formula & symmetry & case & functional & remark & result & experiment \\
\hline
Ni6AuZn5 & P2/m & - & MACE-MPA-0 (machine-learned potential) & - & compression modulus 148 GPa & - \\
NaLiBe$_{2}$P$_{2}$ & P$\bar{3}$m1 & - & DFT (PBEsol) & - & formation energy per atom -0.5 eV/atom & - \\
Mg4GaSn5 & P4/mmm & (110) surface, 9.4 Å film & DFT-LDA & doubtful & density of states within about 0.2 eV of the Fermi energy 0.327 states/eV per atom & - \\
ScGaAl$_{2}$N$_{4}$ & Pm & - & DFT (PBEsol) & - & calculated energy band gap 3.0 eV & - \\
Ta4CuGa & I422 & Mn substituting for Cu, 1 in 4 & HSE06 hybrid DFT & - & energy of substitution 1.7 eV & - \\
SrPtTeO$_{6}$ & P312 & neutral interstitial Xe, 27-atom cell, μ$_{i}$ = μ$_{i}$(pure element) & rMS-RPBEl & - & E$_{form}$ 5.9 eV & - \\
Al$_{2}$AsSb & I$\bar{4}$2d & Ga-for-Al substitution, with 12.5% gallium & HSE06 hybrid DFT & - & unit cell dimension a 5.929 angstrom; c lattice constant 11.80 angstrom; average of the 4 shortest interatomic distances from the doping site 2.566 angstrom; relative change in mean atomic volume -0.067 % & - \\
Nb$_{10}$C$_{7}$ & C2/m & - & MACE-MPA-0 (machine-learned potential) & - & mean atomic volume 13 Å3/atom & - \\
Sc10Ge3Te3 & P31m & Al substituting for Ge, 1 in 9 & HSE06 hybrid DFT & - & density of states within about 0.4 eV of the Fermi energy 0.593 states/eV per atom & - \\
Fr$_{2}$ZnTe$_{2}$ & C2/c & As-for-Te substitution, 1/12 substitution & r2SCAN+D3(BJ)-ATM & - & M$_{tot}$ per cell 1 μB; maximum local spin moment 0.417 μB & - \\
SnGe$_{7}$Se$_{7}$Te & Pmm2 & neutral Se-site vacancy (site 4 of 5), supercell of 32 atoms & r2SCAN meta-GGA & - & avg. 1NN radial relaxation around the defect (+ outward, − inward) -0.621 angstrom & - \\
NaBiTi$_{2}$O$_{6}$ & P4mm & - & r2SCAN meta-GGA & - & unit cell dimension a 5.359 angstrom & - \\
Ba$_{2}$IrO$_{3}$ & Immm & (010) surface, 8.0-Å-thick slab & SG4 & doubtful: it includes the strain energy of another functional's geometry & surface energy γ 0.9 J m-2 & - \\
Sr$_{2}$CdO$_{3}$ & P$\bar{3}$m1 & (10$\bar{1}$0) surface, 15.4-Å-thick slab & r2SCAN+rVV10 & doubtful: the cells may differ in a second way, such as a distortion that only some of them made, so their differences needn't come from the stated change & ionisation energy 3.7 eV & - \\
Ti$_{2}$PtSi$_{2}$ & P4/mbm & (100) surface, 6.2-Å-thick slab & PET-MAD-S 1.6 (machine-learned potential) & - & surface energy γ 2.1 J m-2 & - \\
MgZnSe$_{2}$ & Pna2$_{1}$ & (110) surface, 10.7-Å-thick slab & r2SCAN+rVV10 & - & ionisation energy 5.9 eV & - \\
Ga2AlB2P5 & Cm & S substituting for P (site 5 of 5), 6.67% S & r2SCAN meta-GGA & - & calculated max. energy gap near E$_{F}$ 0.930 eV; calculated ε(lowest unoccupied) − ε(highest occupied) 0.000 eV & - \\
H2CuSeO5 & P-1 & - & DFT (PBEsol) & - & maximum local spin moment 0.649 μB & - \\
Cu$_{3}$Al$_{5}$ & C2/m & (100) surface, 13.9-Å-thick slab & MS-PBEl & doubtful: it includes the strain energy of another functional's geometry & surface energy γ 1.2 J m-2 & - \\
Au & Fm$\bar{3}$m & (0001) surface, 9.8-Å-thick slab & HSE06 hybrid DFT & - & calculated energy band gap 0.0 eV & bulk Au (Fm-3m): band gap 0 eV (a metal, no gap) \\
SrZn$_{3}$Ga$_{9}$ & C2/m & - & optPBE-vdW & doubtful: it includes the strain energy of another functional's geometry & formation energy per atom -0.1 eV/atom & - \\
SrAs$_{3}$ & C2/m & Ge-for-As substitution (6-fold site), with 2.08% germanium & DFT (PBEsol) & - & density of states within about 0.4 eV of the Fermi energy 0.150 states/eV per atom & - \\
BiNbO$_{4}$ & I4$_{1}$/a & - & r2SCAN meta-GGA & - & calculated energy band gap 3.2 eV & BiNbO4 (phase not stated): band gap 2.6 eV \\
pyrite NaO$_{2}$ & - & (001) surface, 10.9-Å-thick slab & MGGAC & - & E$_{vac}$ − E$_{CBM}$ 3.4 eV & - \\